First-principles data

Calculations on a sheet of MoSSe with DFT-PBE (remark: doubtful) yield an ionization potential of 6.0 eV. Calculations on Li₄NbO₄ (I4/m, tetragonal) (+0.5% uniaxial strain along [100]) with MACE-MPA-0 (machine-learned potential) yield an energy relative to the unstrained cell of 0.059 meV/atom and a uniaxial stress, positive in tension of 0.347 GPa. With DFT-PBEsol, we obtain for S₈SnTi₃ (P4̄, tetragonal) a bulk modulus of 18 GPa. Calculations on Ba₂Sn₃ (Immm, orthorhombic) with DFT-PBEsol yield a volume of 35 Å³ per atom. Calculations on SiO2 (Fd-3m) (+3.6% uniaxial strain along [001], other dimensions held) with HSE06@PBE yield a theoretical band gap of 7.1 eV. In the lab, unstrained SiO2 (phase not stated) shows a band gap of 8.8 eV (approximate value). Calculations on N₂OTiZr₂ (I4/mmm, tetragonal) with vdW-DF2 (remark: doubtful: it includes the strain energy of another functional's geometry) yield a formation energy of -2.0 eV per atom. With DFT-PBE, we obtain for CGeSiSn (P3m1, trigonal) (-2.4% uniaxial strain along [11-20], other dimensions held) a mean distance to the nearest neighbour of 2.105 Å, a shortest distance from C to its first shell of neighbours of 1.913 Å and a longest distance from C to its first shell of neighbours of 1.913 Å. With rigid-ion Morse (force field), we obtain for triclinic CaGe₂O₅ (-1.5% uniaxial strain along [010]) a volume of 12 Å³ per atom. When unstrained CaGe2O5 (P-1) is measured, the volume is 11.35 Å³/atom (diffraction).